Computed values

With r²SCAN, we obtain for cubic Ni2ZnTi (Fm-3m) a bulk elastic modulus of 178 GPa.

When GeSe (Pnma) is measured, the formation enthalpy is -50.3 kJ/mol, or -0.26066 eV/atom (298.15 K). With SCAN, we obtain for orthorhombic GeSe (germanium monoselenide) (Ibam) (remark: doubtful: it includes the strain energy of another functional's geometry) a heat of formation of -0.1 eV atom⁻¹.

With PET-OMat-S+D3(BJ) (machine-learned potential), we obtain for SnGeO4 (Cmmm) a mean atomic volume of 11 Å³/atom.

With PBE, we obtain for ZrNb5N6 (Cmmm) (at 12 GPa) a computed energy band gap of 0.0 eV.

With MACE-MPA-0 (machine-learned potential), we obtain for tetragonal HfTiO4 (hafnium titanate) (I-4m2) (+1% strain applied along the [001] axis) a ΔE vs. the undeformed cell of 0.548 meV atom⁻¹ and a uniaxial stress σ (positive in tension) of 1.328 GPa.

Calculations on monoclinic Ge3Si3N8 (C2) (-3% strain applied along the [001] axis) with PBEsol yield a mean atomic volume of 10 Å³/atom.

Calculations on Ga7AlAs8 (Pm) with HSE06@PBE yield a computed energy band gap of 1.3 eV.

In the lab, SiC (F-43m) shows a band gap of 2.3 eV (β, sphalerite, 298 K). With HSE06, we obtain for β-silicon carbide a computed energy band gap of 2.3 eV.

With optB88-vdW, we obtain for hexagonal GaAlBAs3 (P63mc) a computed energy band gap of 0.0 eV.

Calculations on cubic lead titanium oxide (Pm-3m) with PBEsol yield a computed E_g^dir of 1.533 eV.

Experimentally, Pt (Fm-3m) has a volume of 15.08 Å³/atom (diffraction). With EAM (force field), we obtain for cubic Pt (platinum) (Fm-3m) a mean atomic volume of 15 Å³/atom.

With PBE+D3, we obtain for BiSb (F-43m) a heat of formation of 0.3 eV atom⁻¹.